Simulation summary

Sn3GeTe4 (P3m1)
functional: HSE06 hybrid DFT
remark: doubtful
calculated VBM–CBM gap: 0.22 eV

Sc2InGa3N6 (P-3m1), at the lattice parameters of Sc2InAl3N6
functional: HSE06 hybrid DFT
calculated VBM–CBM gap: 2.68 eV

Ga2AlBP4 (I-42m)
functional: PBEsol+D3
calculated VBM–CBM gap: 1.06 eV

Ge5S4Te (C2/m)
functional: r2SCAN+rVV10
remark: doubtful: the gap is so narrow that the bands may be crossed or inverted
calculated VBM–CBM gap: 0.14 eV

Ga3NP2 (Imm2)
functional: HSEsol
calculated VBM–CBM gap: 1.12 eV

Lu3TaO7 (C222_1), at the lattice parameters of La3TaO7
functional: DFT (PBEsol)
calculated VBM–CBM gap: 3.36 eV

CsTlHgS2 (P2/c)
functional: DFT-LDA
calculated VBM–CBM gap: 1.39 eV

MoPdNi2Ge2 (P4mm)
functional: HSE06 hybrid DFT
calculated VBM–CBM gap: 0.00 eV

In3Al2AsSb4 (R3m), 4.5 GPa
functional: HSE06 hybrid DFT
calculated VBM–CBM gap: 0.56 eV

Ta2NbIn (P4/mmm)
functional: HSE06 hybrid DFT
calculated VBM–CBM gap: 0.00 eV

K3BAs2 (C2/c)
functional: HSE06 hybrid DFT
calculated VBM–CBM gap: 2.05 eV

Mg2Hg2Te3Se (Cm)
functional: DFT (PBEsol)
calculated VBM–CBM gap: 0.49 eV

Cd3ZnTe3S (Pmm2), +2% uniaxial strain along [001]
functional: r2SCAN meta-GGA
calculated VBM–CBM gap: 0.77 eV

GaAlB2N4 (R3m), +1% biaxial strain in the (0001) plane, other dimensions held
functional: DSH
calculated VBM–CBM gap: 4.87 eV

Mo3WN4 (P-6m2), uniaxially strained by +1.6% along [11-20], zero transverse strain
functional: MGGAC
calculated VBM–CBM gap: 0.00 eV

Mg2HfTaN4 (P2/m)
functional: HSE06 hybrid DFT
calculated VBM–CBM gap: 0.00 eV

CaAg2SnSe4 (I-4)
functional: HSE06 hybrid DFT
calculated VBM–CBM gap: 1.59 eV

MgZn4O5 (I-4m2)
functional: HSE06 hybrid DFT
calculated VBM–CBM gap: 2.79 eV
measured: Mg0.2Zn0.8O (wurtzite, P63mc): band gap = 3.58 eV (film, 300 K, UV-Vis transmittance and reflectance)

Hg2GePbBi4 (I-4)
functional: DFT (PBEsol)
calculated VBM–CBM gap: 0.00 eV

CdI2-type hafnium(IV) selenide, under biaxial strain of -3.6% in the (0001) plane
functional: TASK
calculated VBM–CBM gap: 0.72 eV
measured: HfSe2 (P-3m1): band gap = 1.13 eV (n-type)

AuPbBi (F-43m)
functional: AM05
calculated VBM–CBM gap: 0.00 eV

Au2InAlS2Se2 (C2)
functional: HSE06 hybrid DFT
calculated VBM–CBM gap: 2.35 eV

KTlS (P3m1)
functional: PBEsol+D3
calculated VBM–CBM gap: 1.58 eV

BiAlSe3 (R3m)
functional: DD-RSH-CAM
calculated VBM–CBM gap: 1.33 eV

AlGaSbBi (I212121)
functional: r2SCAN meta-GGA
calculated VBM–CBM gap: 0.19 eV

La2CoGaSb (P4/mmm)
functional: HSE06 hybrid DFT
calculated VBM–CBM gap: 0.00 eV

IrSnTe (P2_1/c), (001)-plane biaxial strain: -4.5%, cell clamped out of plane
functional: HSE06 hybrid DFT
calculated VBM–CBM gap: 0.53 eV

LaBiRuAlO6 (R3)
functional: DFT-LDA
calculated VBM–CBM gap: 0.00 eV

titanium orthosilicate (Pnc2)
functional: HSE06 hybrid DFT
calculated VBM–CBM gap: 4.00 eV

BaSr3AsSe2I (Pm)
functional: B3LYP
calculated VBM–CBM gap: 1.74 eV

lonsdaleite (C) (P63/mmc), started as lonsdaleite
functional: TM
calculated VBM–CBM gap: 3.13 eV
measured: C (diamond, Fd-3m): band gap = 5.3 eV (298 K)

Ba2Ag2Cd2S5 (C2/m)
functional: HISS
calculated VBM–CBM gap: 2.51 eV